Calculated properties

cubic Y2TiAlO6 [Fm-3m, cubic] by DFT-PBE => density of states within about 0.2 eV of the Fermi level 0.424 states/eV per atom, spin polarisation near the Fermi level 56.00 %, largest spin moment on one atom 0.327 μB
tetragonal MnCoPt3Ni3 [P-4m2, tetragonal], (001) in-plane biaxial strain of -2.25% by DFT (LDA) => strain normal to the (001) plane 2.462 %
monoclinic silicon dioxide (SiO2) [C2, monoclinic], under uniaxial strain of -3% in the [010] direction by optB88-vdW => volume 16.9 Å³/atom [experiment: unstrained SiO2 (P3221): volume 12.57 Å³/atom (diffraction)]
rhombohedral Ga6AlP2As5 [R3m, rhombohedral], under uniaxial strain of -2% in the [0001] direction by DFT-PBEsol => volume 21.7 Å³/atom
2H-copper gallium oxide [P63/mmc, hexagonal] by DFT (LDA) => volume 10.6 Å³/atom [experiment: CuGaO2 (R-3m): volume 11.32 Å³/atom (diffraction)]
monoclinic manganese phosphorus trisulfide (MnPS3) [C2/m, monoclinic], under uniaxial strain of +2.25% in the [010] direction by LDA+U => magnetic moment 0.00 μB/atom
tungsten diselenide (WSe2), sheet by HSE06@PBE => ionization potential 5.24 eV
orthorhombic cobalt monoboride (CoB) [Pnma, orthorhombic] by DFT (LDA) => volume 7.3 Å³/atom [experiment: volume 7.86 Å³/atom (diffraction)]
zirconium diselenide (ZrSe2), sheet, using the VSe2 cell parameters by DFT-PBE => density of states within about 0.2 eV of the Fermi level 0.370 states/eV per atom
orthorhombic Ti2Pd3 [Cmcm, orthorhombic], [010], [001] shear strain component = +1.2% by DFT (r2SCAN) => computed band gap 0.00 eV
Ga2AlB3N6 [P3m1] by PBE+D3(BJ) => volume 11.9 Å³/atom
cubic Pb3ZnTaP4 [P-43m, cubic], 8 GPa by DFT-PBEsol => volume 23.9 Å³/atom
CoNi3 [Cmmm] by vdW-DF-cx (remark: doubtful: it includes the strain energy of another functional's geometry) => formation energy 0.01 eV/atom
tetragonal MgZnTe2 [P-4m2, tetragonal] by DFT-PBE => volume 32.0 Å³/atom
trigonal Mg4SeTe3 [P3m1, trigonal], (0001) in-plane biaxial strain of +0.5% by DFT-PBE => volume 32.6 Å³/atom
VCoNiSi6 [I4mm], +1% biaxial strain in the (001) plane by DFT-PBE => density of states within about 0.2 eV of the Fermi level 0.334 states/eV per atom, energy relative to the unstrained cell 1.878 meV/atom, mean in-plane stress, positive in tension 2.018 GPa
In2AlAs2Sb [Imm2] by hybrid DFT (HSE06) => computed band gap 0.60 eV
tetragonal CaSrSn2O6 [P4/mmm, tetragonal] by PBE0 => computed band gap 3.48 eV
Co4ZnGa11 [P2/m] by DFT-PBE => largest spin moment on one atom 0.000 μB
NaLi3V4O12 [C2] by DFT (r2SCAN) => largest spin moment on one atom 0.000 μB
tetragonal CdSnS2 [P4mm, tetragonal] by rev-vdW-DF2 (remark: doubtful) => density of states within about 0.2 eV of the Fermi level 0.132 states/eV per atom
rock-salt ZrO [Fm-3m] by DFT-PBEsol => formation energy -2.47 eV/atom
orthorhombic SnSi2Ge3 [Imm2, orthorhombic], (001) in-plane biaxial strain of -1.2% by SevenNet-0 (machine-learned potential) => volume 23.8 Å³/atom
antifluorite lithium telluride, +2.25% [001] uniaxial strain, lateral dimensions fixed by PBE0@PBE => computed band gap 3.80 eV